{"compound": "HfTeSe4", "space_group": "C2/m", "method": "r2SCAN+rVV10", "remark": "without LO-TO splitting", "highest zone-center phonon frequency [cm-1]": 228}
{"compound": "GeSiO4", "space_group": "P3_121", "method": "DFT-r2SCAN", "remark": "without LO-TO splitting", "highest zone-center phonon frequency [cm-1]": 1121}
{"compound": "C4H3AgN2O", "space_group": "P21/c", "method": "r2SCAN+rVV10", "remark": "without LO-TO splitting", "highest zone-center phonon frequency [cm-1]": 3221}
{"compound": "Sr4Se3S", "space_group": "P4/mmm", "method": "r2SCAN+rVV10", "remark": "without LO-TO splitting", "highest zone-center phonon frequency [cm-1]": 228}
{"compound": "MnC4H4O4·4H2O", "space_group": "P-1", "method": "r2SCAN+U+rVV10", "remark": "without LO-TO splitting", "highest zone-center phonon frequency [cm-1]": 3477}
{"compound": "Mg2Cr3VS8", "space_group": "R-3m", "method": "DFT-r2SCAN", "remark": "without LO-TO splitting", "highest zone-center phonon frequency [cm-1]": 381}
{"compound": "ThTi2O6", "space_group": "C2/m", "method": "DFT-r2SCAN", "remark": "without LO-TO splitting", "highest zone-center phonon frequency [cm-1]": 763, "expt.": "highest zone-centre phonon = 765 cm⁻¹ (brannerite (monoclinic), ceramic, Raman spectroscopy)"}
{"compound": "NaSr4Sb3O12", "space_group": "P2_1/c", "method": "DFT-r2SCAN", "remark": "without LO-TO splitting", "highest zone-center phonon frequency [cm-1]": 767}
{"compound": "CoTi2Se4", "space_group": "C2/m", "method": "DFT-r2SCAN", "remark": "has imaginary modes; without LO-TO splitting", "highest zone-center phonon frequency [cm-1]": 309}
{"compound": "MgMoF6", "space_group": "R-3", "method": "r2SCAN+U", "remark": "without LO-TO splitting", "highest zone-center phonon frequency [cm-1]": 647}
{"compound": "SrPdZn", "space_group": "Pnma", "method": "DFT-r2SCAN", "remark": "without LO-TO splitting", "highest zone-center phonon frequency [cm-1]": 160}
{"compound": "tetragonal WSi2", "space_group": "I4/mmm", "method": "DFT-r2SCAN", "remark": "without LO-TO splitting", "highest zone-center phonon frequency [cm-1]": 457, "expt.": "WSi2 (I4/mmm): highest zone-centre phonon = 450 cm⁻¹ (film, Raman scattering)"}